{"formula": "AlB3SbAs3", "sg": "R3m, No. 160", "xc": "HSE06 hybrid DFT", "remark": "doubtful: it includes the strain energy of another functional's geometry", "energy of mixing from AlB3Sb4 and AlB3As4 in the P-43m structure [meV/atom]": 43.82}
{"formula": "SrCaTi2O6", "sg": "I-42m, No. 121", "case": "substitutional La impurity at the Sr site (La_Sr), 1-in-4 replacement", "xc": "r2SCAN+D3(BJ)", "substitution energy [eV]": -1.05}
{"formula": "β-MoSi2", "sg": "P6222", "xc": "GGA-PBE", "volume [Å³ per atom]": 13.5, "measured": "MoSi2 (I4/mmm): volume 13.42 Å³/atom (diffraction)"}
{"formula": "Na2LiF3", "sg": "P-3m1, No. 164", "case": "(10-10) surface, 11.0-Å-thick slab", "xc": "HSE06@PBE", "electron affinity [eV]": 1.32}
{"formula": "Ta2Nb2C3", "sg": "R3m, No. 160", "case": "substitutional Mo impurity at the Nb site (Mo_Nb) (3-fold site), 1-in-8 replacement", "xc": "PET-OMat-S (machine-learned potential)", "substitution energy [eV]": 0.65}
{"formula": "AsP", "case": "neutral P vacancy (V_P) (site 2 of 3) in a sheet, 36-atom supercell, P-rich conditions", "xc": "MACE-MPA-0 (machine-learned potential)", "formation energy [eV]": 1.00}
{"formula": "molybdenum diarsenide", "sg": "C2/m, No. 12", "case": "(100) surface, 7.9-Å-thick slab", "xc": "r2SCAN meta-GGA", "density of states within about 0.2 eV of the Fermi level [states/eV per atom]": 0.615}
{"formula": "Hf2TaNb2C5", "sg": "C2/m, No. 12", "xc": "r2SCAN meta-GGA", "volume [Å³ per atom]": 11.6}
{"formula": "full-Heusler Ni2MnSn", "xc": "GGA-PBE", "volume [Å³ per atom]": 13.8, "measured": "volume 13.85 Å³/atom (diffraction)"}
{"formula": "GST", "sg": "Cm, No. 8", "case": "substitutional Pb impurity at the Sb site (Pb_Sb) (site 1 of 2), 1-in-8 replacement", "xc": "r2SCAN meta-GGA", "lattice constant a [Å]": 13.57, "lattice constant b [Å]": 6.080, "lattice constant c [Å]": 9.580, "mean distance from the doped site to its 6 nearest neighbours [Å]": 3.195, "change in volume per atom [%]": 0.754}
{"formula": "delta-gallium selenide", "case": "two-dimensional (2D) nanosheet, 2-layer slab", "xc": "PBE0@PBE", "calculated band gap [eV]": 2.87, "measured": "GaSe (P63mc): band gap 3.0 eV (film, 2 layers, 77 K, scanning tunnelling spectroscopy)"}
{"formula": "anti-CdI2-type silver(I) oxide", "case": "(10-10) surface, 11.1-Å-thick slab", "xc": "MACE-MPA-0 (machine-learned potential)", "surface energy [J/m²]": 0.80}